compound; symmetry; system; functional; calculated band gap [eV]; lab value
Cu6S4SeTe; P3m1, No. 156; -; HSE06+D3(BJ)-ATM; 0.00; -
B20 MnSi; P213; -2.4% biaxial strain in the (001) plane; PBEsol; 0.00; unstrained MnSi (P213): band gap 0 eV (a metal, no gap)
La2FeAlO6; Fm-3m, No. 225; P = 7.5 GPa; r²SCAN+rVV10; 1.35; -
YGaAl2N4; C2/m, No. 12; uniaxial strain ∥ [100]: +0.5%; LDA; 1.70; -
TiSiC2; P3m1; +3% biaxial strain in the (0001) plane, other dimensions held; GW (G0W0@PBEsol); 1.75; -
Li4GeCO6; C2, No. 5; P = 4 GPa; HSE06@PBE; 6.41; -
Hf3ZrO8; I-42m; +3% biaxial strain in the (100) plane, other dimensions held; PBEsol; 4.29; -
NbAs; Fm-3m; -; rSCAN; 0.00; NbAs (I41md): band gap 0 eV (a metal, no gap)
molybdenum disulfide (MoS2); -; sheet, uniaxially strained in-plane by -0.8%, normal to a shortest lattice vector; HSE06; 2.20; -
WMoO6; -; sheet, both in-plane lattice constants changed by +0.75%; HSE03; 2.24; -
Ru3Co; Imm2, No. 44; -; LDA; 0.00; -
hexagonal NiSe; P63/mmc; -; BLYP; 0.00; -
ScGa2Al2N5; R3m; -; PBE; 2.64; -
InGa2BAs4; P3m1; -; PBE; 0.00; -
SnSiO4; P21; +0.5% biaxial strain in the (010) plane; PBE; 2.55; -
MgZnO2; C2/m; -; LDA (VWN); 2.21; Mg0.5Zn0.5O (alloy): band gap 4.5 eV (film, metastable solid solution)
ScAlN2; P3m1; at 3 GPa; GW (G0W0@PBE); 4.05; -
YScIn2N4; Cm, No. 8; +1% equibiaxial strain in (100); revPBE; 1.13; -
Si2GeO6; C2; +1.6% biaxial strain in the (010) plane, other dimensions held; PBE; 4.47; -
CdHgZn3Te5; Cm, No. 8; -; HSE06@PBE; 1.45; -
TaMoN2; C2/m, No. 12; -; PBEsol; 0.00; -
NbSSe; -; sheet, +0.75% biaxial strain in its plane; WC+SOC; 0.00; -
Cs2PbGeCl6; Fm-3m; -; HSE06; 1.90; -
CdI2-type hafnium disulfide; -; -; GW (G0W0@PBE); 1.79; band gap 1.9 eV